Simulation summary

[HSE] rhombohedral magnesium germanium nitride [R3̄m], +3% (101̄0) biaxial strain: calculated smallest direct gap = 3.882 eV [lab value: MgGeN2 (Pna21): band gap 4.28 eV (film, optical transmittance)]